Simulation summary

Compound, Space group, System, Method, Result, lab value
MgY2O4, Imma, "Sr substituting for Y (6-fold site), 1 in 8", HSE06, calculated maximum bandgap in the neighbourhood of the Fermi energy 3.929 eV; calculated HOMO-LUMO gap 0.669 eV; M_tot per cell 1 μ_B; maximum spin magnetic moment on a single atom 0.449 μ_B, -
BaO₃, Aea2, -, RS-DDH, calculated maximum bandgap in the neighbourhood of the Fermi energy 5.879 eV; calculated HOMO-LUMO gap 5.879 eV, -
rhombohedral Ba₂BiTaO₆, -, "Zr_Ta center, site fraction 1/4", PBEsol, calculated maximum bandgap in the neighbourhood of the Fermi energy 2.196 eV; calculated HOMO-LUMO gap 0.000 eV, "Ba2BiTaO6 (R-3): band gap 3.2 eV (film, 40 nm, optical absorption)"
Ba3In2O4S2, I4/mmm, -, HSE06, calculated maximum bandgap in the neighbourhood of the Fermi energy 1.315 eV; calculated HOMO-LUMO gap 1.315 eV, -